Calculated properties

compound  space group  system  method  remark  result  measured
tetragonal Tl2AlF5  P4/mmm, no. 123  -  r2SCAN+rVV10  -  enthalpy of formation -2.93 eV per atom  -
scheelite-type silver(I) perrhenate  -  -  r2SCAN  -  stabilisation energy of the self-trapped hole relative to the delocalised hole 0.25 eV; hole polaron level above the VBM 0.78 eV  -
orthorhombic BaCu4Al (100)  Cmmm, no. 65  -  r2SCAN  -  work function 3.28 eV  -
Pt on MgSe-capped InP(110) (cap thickness: 2 atomic layers)  -  -  Ours   (PBE)  -  Φ_Bn 1.18 eV; log10 DOS at mid-gap 13.27 per eV and cm²; work per unit area to separate the interface into two free surfaces 1.04 J/m2  -
marcasite-type RuP2  Pnnm  (101) surface  PET-MAD, on structures that it relaxed and DFT didn't  on (101), nearest to P and Ru  CH4 dissociation final-state energy E_FS (adjacent fragments, ML potential energies and geometries) 0.68 eV  -
trigonal Bi2Hg5Si4F36  P-3, no. 147  -  r2SCAN  -  net magnetization 0.00 μB per atom  -
Ta9Bi  Pmmn  (001) surface  r2SCAN+rVV10  -  work function 4.52 eV  -
Rb2SrCl4  C2  -  HSE06  -  computed minimum direct band gap 6.21 eV  -
GdTiAs  I4/mmm  -  r2SCAN  -  cell volume per atom 20.7 Å³/atom  -
orthorhombic Ba5Pd4As4 (010)  Immm, no. 71  -  r2SCAN  -  work function 1.75 eV  -
PbCdO3  R3c  -  r2SCAN+rVV10  -  net magnetization 0.00 μB per atom  -
Ga2CrO6  P-31m  -  r2SCAN+rVV10  -  enthalpy of formation -1.73 eV per atom  -
monoclinic Na2Cu4S3  C2/m, no. 12  -  r2SCAN  -  cell volume per atom 16.3 Å³/atom  volume = 16.50 Å³/atom (diffraction)
BMeCl2, 100 °C  -  -  B3LYP-D3(BJ)  -  reaction energy on oxide -0.65 eV  -
CdZn4Cl10  R-3m  -  G0W0 with spin-orbit coupling  -  computed E_gap 6.31 eV  -
ClV⁺ in 3C-SiC with back Sn+Sn+Sn at (0, 0, +1)% strain, 3.32% ¹³C and 0.5% ²⁹Si  -  -  VASP (PBE) and PyCCE  -  Fermi contact interaction for carbon-13 at C1 45.3 MHz; number of nuclear memory qubits per defect 0.419; FID time T2* 1.64 µs  -
fluorite-type cobalt disilicide (331)  Fm-3m, no. 225  non-spin-polarized  PBE  -  work function 4.87 eV  CoSi2 (Fm-3m): work function = 4.4 eV (approximate mid-value of reported values)
K2Li4O3  I4/mmm  -  r2SCAN  -  cell volume per atom 11.4 Å³/atom  -
tetragonal NaMg4V3O12  I-42d, no. 122  -  the study of doping limits (r2SCAN, against HSE06's band edges)  -  n-type doping limit (E_CBM − E_F) 0.42 eV; p-type pinning energy relative to the VBM 1.58 eV  -
4H-SiC, doped with 10^19.6 cm⁻³ Al and 10^19 cm⁻³ Ge, grown at 1500 °C with anion share 1  -  -  Ours   (r2SCAN)  -  common logarithm of the number of holes per cubic centimeter 18.86; acceptor transition level relative to the VBM 0.160 eV; μ − μ_sat -0.221 eV  -
rhombohedral CeNH  R-3m, no. 166  -  HSE06  -  computed E_gap 2.20 eV  -
monoclinic La2C2Cl  C2/c, no. 15  -  r2SCAN+rVV10  -  cell volume per atom 20.7 Å³/atom  -
Ru: the Ru(0001) surface with 3 C and 1 O added, structure b471b3  -  -  Ours   (PBEsol)  -  energy relative to the initial configuration -0.15 eV  -
tetragonal HfMo2Ga4  I4/mmm, no. 139  H interstitial defect (H_i)  r2SCAN  -  interstitial hydrogen binding energy -0.77 eV; relaxation volume of one H interstitial 3.3 Å^3; net cell magnetic moment change ΔM for one added H atom 0.00 Bohr magnetons  -
tetragonal Be5CN2  I-4m2, no. 119  -  r2SCAN  -  enthalpy of formation -0.76 eV per atom  -
tetragonal GdNiBC  P4/nmm, no. 129  -  r2SCAN  -  cell volume per atom 12.3 Å³/atom  -
MoSe2 doped to 10^20.67 cm⁻³ with niobium and grown at 1100 °C with the anion chemical potential a fraction 0.7 of the way from the anion-poor to the anion-rich limit  -  -  HSE06 defect energies with mass action  -  common logarithm of the number of holes per cubic centimeter 20.67; log10 of the solubility limit in cm⁻³ 20.94; μ − μ_sat -0.183 eV  -
monoclinic Sr2MgBr6  P21/c, no. 14  -  r2SCAN  -  crystallographic density D_x 4.13 g/cm3; signed distance to the hull of all other phases (positive above) 3 meV per atom; crystal binding energy relative to isolated atoms 3.66 eV per atom  -
WS2: monolayer WS2 with 3 S removed, structure b2903f  -  -  r2SCAN  -  energy relative to the initial configuration -0.34 eV  -
rhombohedral Ti2Mo5S13  R3, no. 146  -  LDA  -  enthalpy of formation -1.12 eV per atom  -
rhombohedral Pt6B2Bi (01-12)  R-3m, no. 166  -  learned potential, on a structure that it relaxed and DFT didn't  -  carbon adatom adsorption energy E_ad predicted by an ML potential on its own relaxed structure 2.80 eV; adsorption energy E_ads of CH3 (structure optimized and energy computed with a machine-learning interatomic potential) 0.49 eV; adsorption energy difference E_ads(C) − E_ads(CH3) from MLIP relaxations 2.31 eV  -
triclinic HgFe12O13Cl12  P-1, no. 2  -  r2SCAN+U+rVV10  the magnetic order is undecided  net magnetization 0.26 μB per atom  -